Calculations on Sc2InAl3N6 in Pm, no. 6 with SevenNet-l3i5 (machine-learned potential) yield an enthalpy of formation of -1.1 eV atom⁻¹.
With r²SCAN, we obtain for ordered BeCd0.5Zn0.5SeS in C2, no. 5 a harmonic average of the effective mass of holes over crystal directions of 0.413 mₑ.
In the lab, unstrained PdSe2 (Pbca) shows a band gap of 0.4 eV (powder, resistivity). Calculations on 1T-PdSe2 in P-3m1 (+2% uniaxial strain along [0001]) with HSE06 yield a calculated bandgap energy of 0.0 eV.
With PET-OMAD-S (machine-learned potential), we obtain for CsNa2P in Pmmn, no. 59 a compression modulus of 15 GPa.
With PET-OMat-S (machine-learned potential), we obtain for HfZr2In9 in Fmmm, no. 69 a volume of 23 Å³/atom.
With LAK, we obtain for Sn2Sb2Te3Se2 in Cm, no. 8 (remark: doubtful: it includes the strain energy of another functional's geometry) an enthalpy of formation of -0.1 eV atom⁻¹.
With LDA, we obtain for In3Al2Ga2SbAs6 in Cm (remark: doubtful: it includes the strain energy of another functional's geometry) a ΔH_mix relative to In3Ga4SbAs6 (Cm) and In3Al4SbAs6 (Cm) of -1.433 meV atom⁻¹.
With PET-OMat-S (machine-learned potential), we obtain for Cs2AuCdI in P4/nmm, no. 129 (at 6 GPa) a volume of 33 Å³/atom.
Calculations on ordered Hf0.5Ti0.5Nb4 in Cmmm, no. 65 (ε_biax = +1.5% in the (010) plane) with HSE03 yield an average DOS within approximately ±0.2 eV of the Fermi level of 1.247 states/eV per atom and an average of the two in-plane principal stresses (tension taken as positive) of 1.610 GPa.
With MS0, we obtain for chalcopyrite zinc silicon phosphide in I-42d, no. 122 a volume of 19 Å³/atom.
Calculations on TaGaP in P4/nmm, no. 129 with WC yield an enthalpy of formation of -0.5 eV atom⁻¹.
Calculations on CdHgSe2 in P4/mmm with RPA@r2SCAN yield an enthalpy of formation of -0.4 eV atom⁻¹.